Computed values

LDA+SOC predicts that manganese disulfide (MnS$_2$) (P6$_3$mc) (-3.6% (0001) biaxial strain) has a calculated energy band gap of 0.00 eV. Experiment gives unstrained MnS2 (Pa-3) a band gap of 2.0 eV (approximate value quoted from Zhou et al.).
GGA-PBEsol gives BaMgAu (P$\bar{6}$2m) (+3% [11$\bar{2}$0] uniaxial strain) a calculated energy band gap of 0.00 eV.
HSE06 hybrid DFT gives zinc metastannate (ZnSnO$_3$) (P4/mbm) a calculated energy band gap of 2.00 eV. In the lab, ZnSnO3 (phase not stated) shows a band gap of 3.5 eV (1e+20 carriers per cm³).
PBEsol+D3(BJ) predicts that SO2 (Aea2) (at 1 GPa) has a calculated energy band gap of 2.62 eV.
r2SCAN meta-GGA gives LaCo$_2$GeSb (P4/nmm) (lattice parameters set to LaAg$_2$GeSb values) a calculated energy band gap of 0.00 eV.
GLLB-SC predicts that Cd$_3$Zn$_3$Se$_5$Te (P3m1) (-0.8% (0001) biaxial strain) has a calculated energy band gap of 0.97 eV.
r2SCAN meta-GGA predicts that Ga$_5$Sb$_3$N$_7$As (P3m1) has a calculated energy band gap of 0.00 eV.
optPBE-vdW predicts that Hf$_5$Rh (C2/m) has a calculated energy band gap of 0.00 eV.
DD-r²SCANH gives Rb$_2$SnH$_5$F (I4mm) a calculated energy band gap of 4.46 eV.
LAK predicts that LaZnIn (P63mc) has a calculated energy band gap of 0.00 eV.
GGA-PBEsol gives SnReSe$_4$ (C2/m) a calculated energy band gap of 0.00 eV.
RS-DDH predicts that Rb2SrZn2S4 (C2/m) has a calculated energy band gap of 3.90 eV.
HSE06 hybrid DFT predicts that Y$_3$InS$_6$ (Cmc2$_1$) (-1.5% [100] uniaxial strain) has a calculated energy band gap of 2.96 eV.
HISS gives C$_{18}$H$_8$N$_4$Te$_2$ (C2/m) (+2% (001) biaxial strain) a calculated energy band gap of 0.00 eV.
HSE12s gives ZrVCu$_2$Ge$_4$ (P4mm) a calculated energy band gap of 0.00 eV.
HSE06 hybrid DFT gives Zn$_3$SnSe$_4$ (I$\bar{4}$2m) a calculated energy band gap of 1.22 eV.
vdW-DF3-opt1 gives Sc4RhAu2Ga (R-3m) (at 3 GPa) a calculated energy band gap of 0.00 eV.
PBEsol+DMFT gives Cu2Se3 (R-3m) a calculated energy band gap of 0.00 eV.
HSEsol predicts that Sc$_2$As$_2$Se$_3$Te$_3$ (Pm) (P = 4 GPa) has a calculated energy band gap of 0.39 eV.
GW (G₀W₀@PBEsol) gives Hf$_2$NbMo$_3$ (R$\bar{3}$m) a calculated energy band gap of 0.00 eV.
HSE12 gives AuNi$_2$InSn$_4$ (P$\bar{3}$m1) a calculated energy band gap of 0.00 eV.
HSE06 hybrid DFT predicts that Pt$_2$Cu$_3$ (R$\bar{3}$m) has a calculated energy band gap of 0.00 eV.
HSE06 hybrid DFT predicts that SrCu2SiS4 (P-42c) has a calculated energy band gap of 2.00 eV. Measurements on SrCu2SiS4 (P3121) find a band gap of 3.04 eV (powder, 295 K, diffuse reflectance).
HSE06 hybrid DFT gives KAlSeTe (P2$_1$) a calculated energy band gap of 3.34 eV.